Q: What does LDA give for AlBAs2 (C2/m)?
A: The N(E) within ~0.2 eV of EF is 0.110 states/eV per atom.

Q: What does r2SCAN give for Ca2FeMoAs4 (P-4m2) (pressurized to 6 GPa)?
A: The N(E) within ~0.2 eV of EF is 0.337 states/eV per atom, the spin polarization near EF is 20.87 % and the maximum local spin moment is 2.563 Bohr magnetons.

Task: estimate the r2SCAN result for VMoN2 (P4/mmm) (remark: doubtful).
Answer: N(E) within ~0.2 eV of EF 0.568 states/eV per atom, average vF 3.900 10⁵ m/s, spin polarization near EF -9.04 % and maximum local spin moment 1.381 Bohr magnetons

Q: What does PBE give for ScTaGe4 (F222) (uniaxial [100] strain of +0.8%)?
A: The N(E) within ~0.2 eV of EF is 0.353 states/eV per atom, the strain-induced change in total energy is 0.682 meV per atom and the uniaxial stress (tension positive) is 1.589 GPa.

Task: estimate the PBEsol result for Ba2PtAuAs2 (P-6m2) (+1.5% biaxial strain in the (11-20) plane, other dimensions held).
Answer: N(E) within ~0.2 eV of EF 0.362 states/eV per atom

Q: What does rev-vdW-DF2 give for Sr2TiNbO6 (P4/mmm) ((001) in-plane biaxial strain of -2%)?
A: The N(E) within ~0.2 eV of EF is 0.193 states/eV per atom.

Task: estimate the r2SCAN result for SrMn2As2 (P-3m1) ((0001) in-plane biaxial strain of -2%) (remark: not the ground state).
Answer: N(E) within ~0.2 eV of EF 0.724 states/eV per atom, spin polarization near EF -27.31 % and maximum local spin moment 3.074 Bohr magnetons
When unstrained SrMn2As2 (trigonal CaAl2Si2-type, P-3m1) is measured, the ordered moment is 3.6 μB (for Mn, neutron diffraction).

Q: What does LDA give for WZrS3Se (P3m1) (remark: doubtful)?
A: The N(E) within ~0.2 eV of EF is 0.243 states/eV per atom.

Task: estimate the LDA result for Hf2Si3C3Sn2 (R3m) (at the lattice parameters of Pb2Si3C3Sn2).
Answer: N(E) within ~0.2 eV of EF 0.478 states/eV per atom

Q: What does PBEsol give for Pt3Ge2 (Cmcm) (-1.2% uniaxial strain along [010])?
A: The N(E) within ~0.2 eV of EF is 0.399 states/eV per atom, the strain-induced change in total energy is 1.078 meV per atom and the uniaxial stress (tension positive) is -1.654 GPa.

Q: What does PBEsol give for ordered InSb0.8As0.2 (R3m) (remark: doubtful)?
A: The N(E) within ~0.2 eV of EF is 0.034 states/eV per atom.

Q: What does PBE give for Hf3RuN4 (R-3m) (at the lattice parameters of Hf3NbN4)?
A: The N(E) within ~0.2 eV of EF is 0.215 states/eV per atom.

Task: estimate the PBEsol result for inverse Heusler Mn2RuSi (F-43m) (remark: doubtful).
Answer: N(E) within ~0.2 eV of EF 0.308 states/eV per atom, average vF 2.392 10⁵ m/s, spin polarization near EF 79.09 % and maximum local spin moment 2.465 Bohr magnetons

Task: estimate the LDA result for NiBNP (P-6m2) (on the lattice of FeBNP).
Answer: N(E) within ~0.2 eV of EF 0.810 states/eV per atom, average vF 2.731 10⁵ m/s and maximum local spin moment 0.000 Bohr magnetons

Q: What does LDA give for ordered HgSe0.5Te0.5 (R-3m)?
A: The N(E) within ~0.2 eV of EF is 0.574 states/eV per atom and the average vF is 6.696 10⁵ m/s.

Q: What does LDA give for ZrTi4N5 (R-3m)?
A: The N(E) within ~0.2 eV of EF is 0.416 states/eV per atom.

Q: What does LDA give for Sn2ZnSe3 (I4/mmm)?
A: The N(E) within ~0.2 eV of EF is 0.104 states/eV per atom.

Task: estimate the PW91 result for TaNb3N4 (P3m1).
Answer: N(E) within ~0.2 eV of EF 0.556 states/eV per atom

Task: estimate the revTPSS result for Mn5Co4Pt (P4/mmm).
Answer: N(E) within ~0.2 eV of EF 0.663 states/eV per atom, spin polarization near EF 82.89 % and maximum local spin moment 3.339 Bohr magnetons

Task: estimate the PBE result for Cu4MgSn (P-6m2) (pressurized to 10 GPa).
Answer: N(E) within ~0.2 eV of EF 0.157 states/eV per atom

Q: What does PBEsol give for Co2NiCu (Cm)?
A: The N(E) within ~0.2 eV of EF is 1.151 states/eV per atom, the average vF is 2.237 10⁵ m/s, the spin polarization near EF is -71.70 % and the maximum local spin moment is 1.577 Bohr magnetons.

Task: estimate the r2SCAN result for W2VGe2Si4 (C2/m).
Answer: N(E) within ~0.2 eV of EF 0.300 states/eV per atom

Task: estimate the r2SCAN result for 1T-PtSe2 (P-3m1).
Answer: N(E) within ~0.2 eV of EF 0.196 states/eV per atom and average vF 4.653 10⁵ m/s

Q: What does r²SCAN+rVV10 give for WPI (P-6m2) (pressurized to 1 GPa)?
A: The N(E) within ~0.2 eV of EF is 0.650 states/eV per atom.

Task: estimate the AM05 result for cubic perovskite BaPaO3.
Answer: N(E) within ~0.2 eV of EF 0.769 states/eV per atom, spin polarization near EF 86.75 % and maximum local spin moment 0.783 Bohr magnetons

Q: What does PBE give for Y2TiAlO6 (P4/mmm)?
A: The N(E) within ~0.2 eV of EF is 0.316 states/eV per atom.

Task: estimate the RPBE result for TaTiSi2 (Cmmm).
Answer: N(E) within ~0.2 eV of EF 0.548 states/eV per atom

Q: What does MS2 give for Re3Ir (I4/mmm) (+1% biaxial strain in the (001) plane)?
A: The N(E) within ~0.2 eV of EF is 0.762 states/eV per atom and the average vF is 5.584 10⁵ m/s.

Task: estimate the PW91 result for LaCrGe3 (P6_3/mmc) ((0001) in-plane biaxial strain of -2%).
Answer: N(E) within ~0.2 eV of EF 0.354 states/eV per atom, spin polarization near EF -48.54 % and maximum local spin moment 1.711 Bohr magnetons
Experiment gives unstrained LaCrGe3 (hexagonal BaNiO3-type, P63/mmc) an ordered moment of 1.22 μB (for Cr, neutron diffraction).

Q: What does PBE give for LaRh2As2 (P4/nmm) ((001) in-plane biaxial strain of -1.5%)?
A: The N(E) within ~0.2 eV of EF is 0.642 states/eV per atom, the strain-induced change in total energy is 4.414 meV per atom and the mean in-plane normal stress in the tension-positive convention is -2.364 GPa.

Task: estimate the PBE result for rock-salt LaP (Fm-3m) (+1.5% biaxial strain in the (001) plane) (remark: doubtful).
Answer: N(E) within ~0.2 eV of EF 0.075 states/eV per atom

Task: estimate the PBE+SOC result for L12 MnZn3 (Pm-3m) (remark: not the ground state).
Answer: N(E) within ~0.2 eV of EF 0.541 states/eV per atom, average vF 4.391 10⁵ m/s and maximum local spin moment 2.879 Bohr magnetons
Experimentally, MnZn3 (α) has an ordered moment of 2.5 μB (for Mn, neutron diffraction).